DFT results

| Compound | Symmetry | System | experiment | Method | Result |
|---|---|---|---|---|---|
| ordered GaSe0.75S0.25 | P3m1, #156 | +2.4% shear deformation between [11-20] and [0001] | - | HSE06@PBE | computed smallest valence-to-conduction band gap at the same k-point 1.742 eV |
| Au2LaSi2 | I4/mmm, #139 | - | volume = 19.15 Å³/atom (diffraction) | PBE | V/N 19.8 Å³ per atom |